Simulation summary

[DFT-PBEsol] CuAu-ordered GaInSb2: mean atomic volume = 31.5 Å3/atom
[DFT (LDA)] ZrTi3Se5Te3 (space group P3m1): mean atomic volume = 23.1 Å3/atom
[PET-OMat-S (machine-learned potential)] FH2In (space group #123), +0.75% [001] uniaxial strain: mean atomic volume = 15.7 Å3/atom
[SevenNet-0 (machine-learned potential)] CNTi2 (space group #123), under an applied pressure of 6 GPa: mean atomic volume = 9.6 Å3/atom
[PET-MAD-S 1.6 (machine-learned potential)] A15 AuTi3, ε_biax = +2% in the (001) plane: mean atomic volume = 17.0 Å3/atom; vs expt.: unstrained AuTi3 (Pm-3n): volume 16.54 Å³/atom (diffraction)
[r²SCAN+D3(BJ)] Hf2Se8TiZr (space group #164), ε_biax = -1.2% in the (0001) plane: mean atomic volume = 24.0 Å3/atom
[PET-OMat-S (machine-learned potential)] CSi3 (space group #160), under an applied pressure of 10 GPa: mean atomic volume = 13.5 Å3/atom
[DFT-r2SCAN] Hf2NbTi5Si8 (space group Pmm2), -2.4% biaxial strain in the (010) plane: mean atomic volume = 15.2 Å3/atom
[DFT-PBEsol] Al2In2P3Sb (space group #35): mean atomic volume = 24.8 Å3/atom
[rev-vdW-DF2] GeSeSnTe (space group #31), +1.5% [100] uniaxial strain: mean atomic volume = 28.1 Å3/atom
[DFT-PBEsol] BiPZn3 (space group #25), ε_biax = +1.6% in the (001) plane: mean atomic volume = 21.8 Å3/atom
[PBE+U] CsF5NiPt (space group #74): mean atomic volume = 17.1 Å3/atom
[Stillinger-Weber (force field)] Hg4SSeTe2 (space group #6), Pm ordering, 46% unlike pairs: mean atomic volume = 29.9 Å3/atom
[DFT-PBE] Cs2SnCdI6 (space group P4/m), -0.75% biaxial strain in the (100) plane: mean atomic volume = 45.9 Å3/atom
[DFT-PBEsol] MoW (space group #38), -0.75% [010] uniaxial strain: mean atomic volume = 15.5 Å3/atom
[SevenNet-l3i5+D3(BJ) (machine-learned potential)] CdMgO5Zn3 (space group #160), ε_biax = -3% in the (10-10) plane: mean atomic volume = 12.6 Å3/atom
[DFT-PBEsol] TaNbAsP (space group Pmm2), +1.6% uniaxial strain along [010]: mean atomic volume = 16.4 Å3/atom
[DFT-PBEsol] HfO8Ti2Zr (space group #8), -1% [010] uniaxial strain: mean atomic volume = 13.1 Å3/atom
[CHGNet 0.3.0 (machine-learned potential)] rutile MgF2 (space group P42/mnm), -1.6% biaxial strain in the (001) plane: mean atomic volume = 11.1 Å3/atom; vs expt.: unstrained MgF2 (P42/mnm): volume 10.88 Å³/atom (diffraction)
[PET-OMat-S (machine-learned potential)] GaInN2 (space group #160): mean atomic volume = 13.9 Å3/atom
[DFT-r2SCAN] N5Nb3Zr2 (space group #166), under an applied pressure of 20 GPa: mean atomic volume = 10.6 Å3/atom
[DFT-PBEsol] Hf2NbO9Sr3 (space group #123): mean atomic volume = 13.5 Å3/atom
[DFT-PBE] Ni5S8 (space group #12), ε_biax = -2% in the (001) plane: mean atomic volume = 15.1 Å3/atom
[bond-order (force field)] CdTe2Zn (space group #115), ε_biax = -3% in the (001) plane: mean atomic volume = 29.8 Å3/atom